Simulation summary

LaCuMgSe₃(1 0 1) slab in P2₁/m, #11, terminated by Se over Mg, from the bulk band edges by DFT-HSE06 → E_vac − E_VBM 5.6 eV
Cs₃AlO₃(1 1 0) slab in P2₁/c, #14, terminated by Cs (out of CsO) over O, Cs (out of CsO), O, Cs, Al and 2 O, from the bulk band edges by DFT-r2SCAN → E_vac − E_VBM 2.2 eV
Ba₂SrCaSe₄(2 0 1̄) slab in P2/m, #10, terminated by a half layer of SrCa over Se, from the bulk band edges by DFT-HSE06 → E_vac − E_VBM 4.4 eV
Ba3Lu2O6 in I4/mmm, (103) surface, ending in Ba over 2 O, from the bulk band edges by DFT-HSE06 → E_vac − E_VBM 3.9 eV
Al₂SbP(0 0 1) slab in I4̄2d, #122, terminated by a half layer of Al over SbP, from the bulk band edges by DFT-HSE06 → E_vac − E_VBM 5.9 eV
ordered inverse spinel Mg₂TiO₄(0 0 1) slab, terminated by a half layer of Mg over O, from the bulk band edges by DFT-r2SCAN → E_vac − E_VBM 6.5 eV
SrTa₂V₂O₁₁(0 0 1) slab in Cm, #8, terminated by a half layer of SrO₂ over V, from the bulk band edges by DFT-r2SCAN → E_vac − E_VBM 6.1 eV
DyMoB₄(1 0 0) slab in Pbam, #55, terminated by B (out of DyMoB) over B, DyMoB (out of DyMoB₂) and B, from the bulk band edges by DFT-r2SCAN (remark: 4f levels left out) → E_vac − E_VBM 4.5 eV
SrCrP2O7 in P21/c, (001) surface, ending in O over Sr, from the bulk band edges by r2SCAN+U → E_vac − E_VBM 4.6 eV
CH₃CoNa₃O₇P₂(1 0 0) slab in P2₁/m, #11, terminated by O (out of PO) over 2 H, C, P (out of PO) and Na, from the bulk band edges by DFT-HSE06 → E_vac − E_VBM 6.3 eV
CuSCN in P63mc, (10-10) surface, ending in CuSCN over CuSCN, from the bulk band edges by DFT-r2SCAN → E_vac − E_VBM 4.9 eV; vs observed: CuSCN (beta-CuSCN, P63mc): ionisation energy 5.72 eV (film, synchrotron photoelectron spectroscopy)
Ba₃In₂O₅F₂(1 0 0) slab in I4/mmm, #139, terminated by Ba₃In₂O₅F₂ over Ba₃In₂O₅F₂, from the bulk band edges by DFT-HSE06 → E_vac − E_VBM 4.4 eV